| compound | space group | case | expt. | theory | remark | result |
|---|---|---|---|---|---|---|
| CdMg<sub>2</sub>Se<sub>5</sub>Zn<sub>2</sub> | I-4m2 | - | - | r²SCAN | - | average volume per atom 25 Å^3/atom |
| paramontroseite O<sub>2</sub>V | - | biaxial ε<sub>∥</sub> = -1.6%, (010) plane | O2V (Pnma): a = 9.446 Å (quoted from Muller and Joubert, on the paper's own axes); unstrained O2V (paramontroseite, orthorhombic, Pnma): density 4 g/cm³ | r²SCAN | - | lattice constant a 9.133 Å; b-axis length 2.844 Å; lattice parameter c 4.731 Å; mass per unit volume 4.483 g/cc; mean nearest-neighbor separation 1.835 Å; shortest O–neighbor distance in the first coordination shell 1.819 Å |
| YbMnSb2 | P4/nmm | spins up-down-up-down | YbMnSb2 (orthorhombic Pnma): ordered moment 3.17 μB (single crystal, for Mn, single-crystal neutron diffraction) | BLYP | 4f moments left out | DOS near E<sub>F</sub> (about ±0.4 eV) 0.718 states/eV per atom; maximum atom-resolved spin moment 3.430 Bohr magnetons |
| Ag<sub>3</sub>BGa<sub>2</sub>O<sub>12</sub>Zn<sub>6</sub> | I222 | biaxial ε<sub>∥</sub> = +0.75%, (010) plane | - | GGA-PBEsol | - | theoretical electronic band gap 0.0 eV |
| VPt2S6 | R-3 | spins alternating (10-10) planes | - | mBEEF | - | maximum atom-resolved spin moment 1.299 Bohr magnetons |
| ordered Si<sub>0.5</sub>Ge<sub>0.5</sub>O<sub>2</sub> | Cmmm | - | - | r²SCAN | - | theoretical minimum direct energy gap 3.969 eV |
| BaSrIr2O6 | P3m1 | - | - | mBEEF | - | formation energy per atom -1.8 eV per atom |
| Ba<sub>4</sub>Ge<sub>4</sub>MgZn<sub>3</sub> | Imm2 | - | - | SevenNet-0 (machine-learned potential) | - | average volume per atom 29 Å^3/atom |
| LiIrS2 | P-3m1 | - | - | RPA@r2SCAN | - | formation energy per atom -0.9 eV per atom |
| Al<sub>7</sub>Lu<sub>3</sub> | Cmmm | - | - | GGA-PBEsol | - | average volume per atom 19 Å^3/atom |
| Co<sub>2</sub>PdPt | P4/nmm | - | - | GGA-PBEsol | - | average volume per atom 13 Å^3/atom |
| Ge6SnSe8 | R-3 | +1.2% shear strain between [1-100] and [0001] | - | r2SCAN+rVV10 | - | mean nearest-neighbor separation 2.538 Å; shortest Sn–neighbor distance in the first coordination shell 2.723 Å; maximum first-shell Sn–neighbour separation r<sub>max</sub> 2.726 Å |